Calculated properties

Crystal, Symmetry, System, Functional, Remark, Result, measured
MgCd8Zn7Te12Se4, P1, -, HSEsol, -, ΔHf -0.64 eV per atom, -
NaGeSbO5, "C2/c, #15", -, HSE06, -, computed electronic band gap 4.16 eV, -
NbIn24As7O56, "C2, #5", -, r²SCAN, -, ΔHf -1.74 eV per atom, -
Cs3PO4, "Pnma, #62", -, HSE06, -, computed lowest direct bandgap 5.19 eV, -
BaCa3Ni4S8O32(10-1) slab, "C2, #5", -, r²SCAN+U, -, surface energy 0.68 J m⁻², -
MnAl3, I4/mmm, (112) surface, "PET-MAD, on structures that it relaxed and DFT didn't", "on (112), C next to Al and Mn, H to Mn", co-adsorption energy of neighbouring CH4 fragments from a machine-learning interatomic potential at its own optimised geometries 0.51 eV, -
Al2Co, "Fd-3m, #227", pH: 7, "a Pourbaix diagram (r²SCAN, with tabulated energies of ions and oxides)", -, "ΔG_pbx (pH 7, 1.23 V) 6.03 eV per atom; proportion of atoms other than O and H forming aqueous or gaseous species at 1.23 V and pH 7 0.00 %; volume of O-bearing solid corrosion products normalized to the volume of material consumed (pH 7, 1.23 V) 3.2", -
Sm6NpO12, R-3, -, r²SCAN, 4f moments left out; the magnetic order is undecided, magnetic moment 0.05 Bohr magnetons per atom, -
brannerite V2CdO6, -, -, r²SCAN+rVV10, -, shear modulus 50 GPa; Young's modulus of elasticity 131 GPa, -
In2Ge2O7, Fd-3m, -, HSE06, -, computed lowest direct bandgap 3.16 eV, In2Ge2O7 (C2/m): band gap = 4.43 eV
CdRbCl3, "Pnma, #62", -, HSE06+D3, -, atomic volume 26.3 Å^3/atom, volume = 26.90 Å³/atom (diffraction)
SrRu2O6, P-31m, -, r²SCAN, -, maximum local magnetic moment 1.41 μB; Js 0.00 T; energy change from FM to the most stable non-FM ordering -207 meV per magnetic atom, "ordered moment = 1.425 μB (for Ru, 7.5 K, neutron powder diffraction)"
Ga3Co13, "Amm2, #38", -, r²SCAN, -, mass per unit volume 8.92 g cm⁻³; energy relative to competing phases 49 meV/atom; cohesive energy 4.39 eV per atom; density of states at the Fermi level 0.46 per eV per atom, -
In3AlP4, P-43m, -, r²SCAN+rVV10, -, ΔHf -0.44 eV per atom, -
Nb16O, "P4/mmm, #123", without spin polarization, r²SCAN, -, mass per unit volume 8.41 g cm⁻³; cohesive energy 6.46 eV per atom; density of states at the Fermi level 1.135 per eV per atom, -
GaAgTe2, "I-42d, #122", -, HSE06, -, computed electronic band gap 1.25 eV, band gap = 1.32 eV
Cd5TeS4, "I-4m2, #119", -, HSE06, -, computed lowest direct bandgap 1.38 eV; mass per unit volume 4.98 g cm⁻³; energy relative to competing phases 25 meV/atom, "CdS0.8Te0.2 (alloy, wurtzite, P63mc): optical gap = 2.0 eV (film, direct allowed transition, optical transmission)"
Al2SiTe, "I-42d, #122", -, r²SCANh, -, atomic volume 26.3 Å^3/atom, -
geversite (PtSb2), -, -, r²SCAN+rVV10, -, bulk modulus B 123 GPa, -
PdGd4O7, "P-1, #2", -, HSE06, -, computed lowest direct bandgap 2.93 eV, -
gamma-brass Zn11Fe2, -, -, r²SCAN, -, magnetic moment 0.28 Bohr magnetons per atom, -
ZnNi2Tb2, "Immm, #71", -, r²SCAN, -, atomic volume 18.1 Å^3/atom, -
Cr, "Pm-3n, #223", dilute Ge dopant, r²SCAN, -, misfit volume of substitutional germanium on the chromium sublattice 1.5 Å³, -
spinel Rh2CoS4, -, -, r²SCANh, -, ΔHf -0.74 eV per atom, -